First-principles data

| compound | space group | case | expt. | functional | computed energy band gap [eV] |
|---|---|---|---|---|---|
| EuGe2-type BaSi2 | - | pressure: 0.5 GPa | BaSi2 (phase not stated) at ambient pressure: band gap 1.3 eV (indirect, approximate) | HSE03 | 0.00 |
| SrBaSSe | R3m, #160 | - | - | HSE06 hybrid DFT | 3.03 |
| Sc2MoO6 (scandium molybdenum oxide) | I-42m, #121 | - | - | B1WC | 4.57 |
| Hf2ZrSSe5 | Cm | +2% biaxial strain in the (001) plane | - | rVV10 | 0.47 |
| Ba2ZrSnO6 (barium zirconium tin oxide) | Fm-3m, #225 | pressure: 4 GPa | BaZr0.5Sn0.5O3 (alloy, Pm-3m) at ambient pressure: band gap 4.2 eV (UV-vis diffuse reflectance at room temperature) | DFT (PBEsol) | 4.38 |
| Hf2NbN3 (hafnium niobium nitride) | Immm, #71 | - | - | HSE03+SOC | 0.00 |
| intermetallic Sr2Ni2InSn5 | Amm2, #38 | - | - | HSE06 hybrid DFT | 0.00 |
| La3SeS2 | P-3m1, #164 | - | - | HISS | 0.00 |